Computed values

Crystal  Space group  Method  Result  lab value
AgCaSn2Zn  I-4m2  r2SCAN meta-GGA  D(E_F) with spin-orbit interaction 0.20 per eV per atom  -
YbAlO3  Pnma  r2SCAN meta-GGA  magnetic moment per atom 0.20 μB per atom  saturation moment per atom = 0.76 μB (2 K, angle-dependent magnetisation at 5 T)
RuScTa  I4/mmm  r2SCAN meta-GGA  Sc 3d orbital occupancy per atom 1.8; occupied Sc 3d band center relative to the Fermi level -1.75 eV; Ta 5d orbital occupancy per atom 3.9; occupied Ta 5d band center relative to the Fermi level -2.81 eV; Ru 4d orbital occupancy per atom 7.4; occupied Ru 4d band center relative to the Fermi level -2.90 eV  -
As2Mn  Pnnm  r2SCAN meta-GGA  average QTAIM charge of Mn 0.86 e; average QTAIM charge of As -0.43 e  -
NbPSi  I4/mmm  r2SCAN meta-GGA  first-neighbor distance r(P–P) 2.16 angstrom; first-neighbor distance r(Si–Si) 2.42 angstrom; minimum Nb–P interatomic distance 2.60 angstrom  -
Pt3Ge  Cmcm  r2SCAN meta-GGA  DOS(E_F) 0.43 per eV per atom  -
TiNbCo2  P4/mmm  r2SCAN meta-GGA  volume-normalized absorption cross section of a small nanosphere in water (400–700 nm) 9.0 μm²/μm³; volume-normalized absorption cross section of a small nanosphere in water (700–1350 nm) 4.9 μm²/μm³  -
Bi3NbO9Ti  I4mm  r²SCAN with spin–orbit coupling  VB spin splitting 0.00 meV; magnitude of the conduction-band spin splitting 0.00 meV; k-linear conduction-band spin-splitting coefficient 0.18 eV Å  -
BiMn2O6Sr  Cm  r²SCAN+U  D(E_F) with spin-orbit interaction 0.11 per eV per atom  -
beta-Ca2O4Si  -  r2SCAN meta-GGA  conduction-band effective mass 0.54 mₑ  -
NaNbSSe  P6_3mc  r2SCAN meta-GGA  Nb 4d orbital occupancy per atom 4.2; centre of gravity of the occupied Nb 4d states with respect to the top of the valence band -3.14 eV; Se 4p orbital occupancy per atom 4.6; centre of gravity of the occupied Se 4p states with respect to the top of the valence band -4.07 eV; S 3p orbital occupancy per atom 4.7; centre of gravity of the occupied S 3p states with respect to the top of the valence band -4.41 eV  -
Br7Cs2RbTl2  I4/mmm  r²SCAN+rVV10  bare intraband plasma frequency ħω_p 2.27 eV; unscreened plasma energy (minimum over polarisation directions) 0.06 eV; lowest-energy plasmon 1.38 eV; onset of interband transitions 2.07 eV; width Δ(ħω) of the transparency band above the plasmon 0.69 eV; solar absorptance of an opaque sample 74 %  -